DFT results

Compound & Space group & Case & Theory & Remark & Result & observed \\
\hline
Cu6Sn5 & C2/c & +1% biaxial strain in the (001) plane & PET-MAD-S 1.6 (machine-learned potential) & - & energy difference ΔE with respect to the unstrained lattice 1.493 meV atom⁻¹; average in-plane stress (tensile positive) 1.328 GPa & - \\
Ca2Ni6P5 & I4/mmm & P = 2 GPa & revPBE & - & density of states N(E) averaged over approximately E_F ± 0.4 eV 0.546 states/eV per atom & - \\
K3RbSeTe4 & Ima2 & - & SCAN & doubtful: it includes the strain energy of another functional's geometry & heat of formation -0.70 eV atom⁻¹ & - \\
HgGeO3 & R32 & biaxial ε_∥ = -2%, (0001) plane & WC & doubtful & density of states N(E) averaged over approximately E_F ± 0.2 eV 0.041 states/eV per atom & - \\
In5PAs4 & I-4 & biaxial ε_∥ = -1%, (001) plane & GFN1-xTB (tight binding) & - & lowest zone-center optical phonon frequency (negative if imaginary) 38.55 cm⁻¹ & - \\
Sr2HfTaO6 & P4/mmm & - & SevenNet-0 (machine-learned potential) & - & heat of formation -3.13 eV atom⁻¹ & - \\
alpha-KHF2 & I4/mcm & -1.5% [100] uniaxial strain & DFT-PBE & - & atomic volume 14.2 Å³/atom & unstrained KHF2 (I4/mcm): volume = 13.68 Å³/atom (diffraction) \\
Ag4V3CoO8 & C2/m & - & PBE+U & - & maximum atom-resolved spin moment 2.710 μ_B & - \\
YMo4N5 & P4/mmm & -3% [001] uniaxial strain & PET-OMAD-S (machine-learned potential) & - & energy difference ΔE with respect to the unstrained lattice 7.621 meV atom⁻¹; uniaxial stress (+ tensile, − compressive) -4.570 GPa & - \\
SrAlSn & P-6m2 & - & DFT-r2SCAN & - & atomic volume 29.3 Å³/atom & - \\
LiMg2Ga & Fm-3m & - & MACE-MPA-0 (machine-learned potential) & - & modulus of rigidity (Hill average) 17.14 GPa; E_Hill 43.71 GPa; elastic stiffness c11 39.04 GPa; elastic stiffness c12 29.08 GPa; elastic stiffness c44 36.58 GPa; Poisson's ratio ν_H in the Hill approximation 0.275 & - \\
Rh2NiCu2Al5 & C2/m & - & RPBE & - & heat of formation -0.57 eV atom⁻¹ & - \\
SnGeSeS3 & P1 & -1% [001] uniaxial strain & DFT-PBEsol & - & atomic volume 26.2 Å³/atom & - \\
RbNbO3 & P4mm & fixed KNbO3 cell & DFT-HSE06 & - & calculated bandgap energy 2.74 eV & - \\
WMoSi4 & P2 & - & DFT-PBEsol & - & shortest Si–neighbor distance in the first coordination shell 2.546 Å; first-shell Si bond distance (max.) 2.678 Å & - \\
LaAsO4 & I4_1/amd & P = 8 GPa & PET-OMat-S+D3(BJ) (machine-learned potential) & without LO-TO splitting & highest Γ-point phonon frequency 877 cm⁻¹ & - \\